HSE gives Cd<sub>2</sub>Hg<sub>3</sub>S<sub>3</sub>Se<sub>2</sub> (space group #44) (+1.2% biaxial strain in the (001) plane) a volume of 27.3 Å³ per atom.
r²SCAN gives Na<sub>3</sub>La<sub>2</sub>AcTe<sub>6</sub> (space group #12) a volume of 35.7 Å³ per atom.
PET-MAD-S 1.6 (machine-learned potential) gives RbCsZn<sub>2</sub>As<sub>2</sub> (space group #164) a volume of 29.5 Å³ per atom.
GGA-PBEsol predicts that gallium phosphide (space group #36) has a volume of 20.1 Å³ per atom. As measured, GaP (F-43m) has a volume of 20.24 Å³/atom (diffraction).
GGA-PBEsol predicts that Ni<sub>4</sub>Ag (space group #71) (remark: doubtful: it relaxed to a cell whose proportions differ from the given one's by over 8%) has a volume of 11.7 Å³ per atom.
r2SCAN-L gives lithium uranate (space group #139) a volume of 13.9 Å³ per atom. Experiment gives Li2UO4 (Pnma) a volume of 11.73 Å³/atom (diffraction).
GGA-PBEsol predicts that MgScRh (space group P-62m) has a volume of 17.9 Å³ per atom.
r²SCAN predicts that YOH (space group #166) has a volume of 12.6 Å³ per atom.